r2SCAN+U predicts that Tl3Mo2Cl9 (R3m, no. 160) has a magnetic moment per atom of 0.43 μ_B/atom. r2SCAN gives Co4Be2SiB (I4/mmm) a magnetic moment per atom of 0.00 μ_B/atom. r2SCAN predicts that Na4BaI5 (P4/nmm, no. 129) has a highest magnetic moment on any atom of 0.24 μ_B, a magnetisation μ0M of 0.03 T and an energy change from FM to the most stable non-FM ordering of 0.0 meV per magnetic atom. r2SCAN+rVV10 predicts that RbAgAc2Se4 (R-3m, no. 166) has a density of 6.37 g/cm³, an energy relative to competing phases of 66 meV atom⁻¹ and a cohesive energy of the solid of 4.57 eV atom⁻¹. HSEsol predicts that Cs2TeI6 (Fm-3m) has a magnetic moment per atom of 0.00 μ_B/atom. r2SCAN gives MgMn2Cr2O8 (C2/m) a density of 4.86 g/cm³ and a cohesive energy of the solid of 5.13 eV atom⁻¹. PBE gives NpCu2Ge2 (I4/mmm, no. 139) a mean atomic volume of 17.2 Å^3/atom. r2SCAN predicts that NaBrF4 (I4/mcm, no. 140) has a formation energy per atom of -1.68 eV atom⁻¹. When RuAl2 (Fddd) is measured, the density is 6.206 g/cm³ (X-ray). r2SCAN gives C54 RuAl2 a density of 6.24 g/cm³, an energy relative to competing phases of -82 meV atom⁻¹ and a cohesive energy of the solid of 5.26 eV atom⁻¹. r2SCAN+U gives NiFeOF3 (P21) a mean atomic volume of 11.1 Å^3/atom. r2SCAN+rVV10 predicts that C7Cl5F3 (Cm, no. 8) has a formation energy per atom of -0.53 eV atom⁻¹. r2SCAN+rVV10 gives SrSnN2 (R-3m, no. 166) an incompressibility of 146 GPa. r2SCAN+rVV10 predicts that ThIrC6 (Fmmm, no. 69) (spin-restricted) has a mean atomic volume of 12.0 Å^3/atom. r2SCAN predicts that PdF4 (I4/mmm, no. 139) has a magnetic moment per atom of 0.18 μ_B/atom. r2SCAN+U predicts that LiMgVF7 (P1, no. 1) has a mean atomic volume of 10.9 Å^3/atom. r2SCAN predicts that tellurohauchecornite (BiNi9TeS8) (remark: the magnetic order is undecided) has a magnetic moment per atom of 0.00 μ_B/atom. r2SCAN gives Y2Co2I (P63/mmc, no. 194) (remark: the magnetic order is undecided) a magnetic moment per atom of 0.56 μ_B/atom. In the lab, ZrSnSe3 (orthorhombic needle-like phase, Pnma) shows a band gap of 1.07 eV (powder, diffuse reflectance). HSE06+D3 gives ZrSnSe3 (R-3, no. 148) a calculated Eg^dir of 1.03 eV and a density of 5.61 g/cm³. r2SCAN+rVV10 predicts that CsCd3AuTe4 (C222, no. 21) has a magnetic moment per atom of 0.00 μ_B/atom. PBE gives KSb(BF4)F3 (Pmn21, no. 31) a mean atomic volume of 21.8 Å^3/atom. PBEsol predicts that LiSr2FeN2 (P42/mnm, no. 136) (compare: mixture) has a V0 (PBEsol) of 17.58 Å^3/atom, an E_form at the PBEsol level of -0.531 eV atom⁻¹ and a maximum local magnetic moment (PBEsol) of 2.17 μ_B. r2SCAN gives HfMnAl (Amm2) a mean atomic volume of 16.6 Å^3/atom. r2SCAN+rVV10 predicts that Ba3Cu6O8Br2 (P4/mmm, no. 123) has a calculated VBM–CBM gap of 0.00 eV. As measured, BiTe (P-3m1) has a density of 8.16 g/cm³ (tsumoite, hexagonal). vdW-DF-cx gives BiTe (P-3m1, no. 164) a density of 8.23 g/cm³, an energy relative to competing phases of 7 meV atom⁻¹ and a density of states at the Fermi level of 0.02 per eV per atom. a fit to the RPA's screening (on r2SCAN's bands) predicts that NaPbBiCl6 (P-6, no. 174) has a range-separation parameter of the model dielectric function of 1.25 Å⁻¹. HSEsol gives CsCdAs (P63/mmc, no. 194) a mean atomic volume of 33.9 Å^3/atom. r2SCAN predicts that V7O5 (I4/mmm, no. 139) has a density of 5.83 g/cm³, a cohesive energy of the solid of 5.75 eV atom⁻¹ and a density of states at the Fermi level of 0.40 per eV per atom. HSE06 gives CsZn2(BO3)F2 (R32, no. 155) a formation energy per atom of -2.31 eV atom⁻¹. r2SCAN+U gives La3Mn2NbO9 (P321, no. 150) a mean atomic volume of 13.5 Å^3/atom. PBE predicts that TlAuPSe3 (C2/m, no. 12) has a formation energy per atom of -0.22 eV atom⁻¹. a learned potential, harmonic, on a structure that the potential relaxed and DFT didn't gives CsOH·2H2O (P4mm, no. 99) a lowest Γ-point optical phonon frequency from a machine-learned potential (negative if imaginary) of 85 cm-1, a MLIP highest zone-center phonon frequency without the non-analytical correction of 3809 cm-1, a minimum phonon frequency over cell-doubling q-points with a machine-learned interatomic potential (negative values denote imaginary frequencies) of 41 cm-1, an imaginary soft-mode frequency from an ML potential (most negative value, 0 if none) of 0 cm-1, a phonon ω_max (MLIP) of 3810 cm-1 and an average vibrational frequency calculated with a machine-learned force field of 1063 cm-1. Experimentally, ZrN (Fm-3m) has a shear modulus of 157 GPa (cubic rocksalt) and a Young's modulus of 510 GPa (fcc). r2SCAN gives rock-salt ZrN an elastic shear modulus of 157 GPa and a Young's modulus E of 392 GPa.